Computed values

Within PET-MAD-S 1.6 (machine-learned potential), ordered Mg₀.₅Cd₀.₅Se in No. 166 is found to have a G_Hill of 36.12 GPa, a Young's modulus (Voigt–Reuss–Hill average) of 91.35 GPa, a second-order elastic constant C11 of 114.7 GPa, a second-order elastic constant C12 of 37.94 GPa, a second-order elastic constant C13 of 40.51 GPa and a second-order elastic constant C33 of 114.2 GPa. ordered W₀.₃₇₅Mo₀.₆₂₅N in No. 156 was studied in PET-OMat-S (machine-learned potential), where its G_Hill equals 206.6 GPa, its Young's modulus (Voigt–Reuss–Hill average) equals 520.4 GPa, its second-order elastic constant C11 equals 608.0 GPa, its second-order elastic constant C12 equals 239.2 GPa, its second-order elastic constant C13 equals 207.3 GPa and its second-order elastic constant C33 equals 731.0 GPa. ordered Mg₀.₅Zn₀.₅F₂ in No. 65 was studied in PET-MAD-S 1.6 (machine-learned potential), where its G_Hill equals 50.34 GPa and its Young's modulus (Voigt–Reuss–Hill average) equals 130.3 GPa. Within MACE-MPA-0 (machine-learned potential), the Ti-Ta-Nb-Co compound TiTaNb₂Co₈ in No. 160 is found to have a G_Hill of 72.34 GPa, a Young's modulus (Voigt–Reuss–Hill average) of 195.7 GPa, a second-order elastic constant C11 of 321.3 GPa, a second-order elastic constant C12 of 172.9 GPa, a second-order elastic constant C13 of 167.4 GPa and a second-order elastic constant C33 of 333.5 GPa. AsClLi₄ in No. 166 was studied in PET-OMat-S (machine-learned potential), where its G_Hill equals 13.11 GPa, its Young's modulus (Voigt–Reuss–Hill average) equals 32.01 GPa, its second-order elastic constant C11 equals 54.09 GPa, its second-order elastic constant C12 equals 13.41 GPa, its second-order elastic constant C13 equals 3.57 GPa and its second-order elastic constant C33 equals 31.68 GPa. Within PET-OMAD-S (machine-learned potential), ordered Si₀.₅Ge₀.₅ in No. 164 is found to have a G_Hill of 46.63 GPa, a Young's modulus (Voigt–Reuss–Hill average) of 116.2 GPa, a second-order elastic constant C11 of 143.0 GPa, a second-order elastic constant C12 of 49.49 GPa, a second-order elastic constant C13 of 33.66 GPa and a second-order elastic constant C33 of 165.5 GPa. scandium (Sc) in No. 225 was studied in MACE-MPA-0 (machine-learned potential), where its G_Hill equals 26.12 GPa, its Young's modulus (Voigt–Reuss–Hill average) equals 66.56 GPa, its structural energy difference ΔE relative to the hcp phase equals 51.69 meV/atom, its Poisson's ratio from the Hill-averaged bulk and shear moduli equals 0.274, its longitudinal wave speed c_L in a polycrystal equals 5.273 km s⁻¹ and its transverse acoustic velocity v_T in polycrystalline form equals 2.941 km s⁻¹. When Sc (P63/mmc) is measured, the shear modulus is 29.1 GPa (CRC handbook value), the Poisson's ratio is 0.279 (polycrystal, 295 K), the longitudinal speed of sound is 5.57 km/s and the transverse speed of sound is 3.07 km/s (polycrystal, transducer transit time). When Sc (hexagonal, P63/mmc) is measured, the Young's modulus is 74.4 GPa. Within LDA, Pb₃S₂Se in No. 139 is found to have a G_Hill of 35.67 GPa, a Young's modulus (Voigt–Reuss–Hill average) of 89.97 GPa, a second-order elastic constant C11 of 108.6 GPa, a second-order elastic constant C12 of 65.25 GPa, a second-order elastic constant C13 of 14.28 GPa and a second-order elastic constant C33 of 159.8 GPa.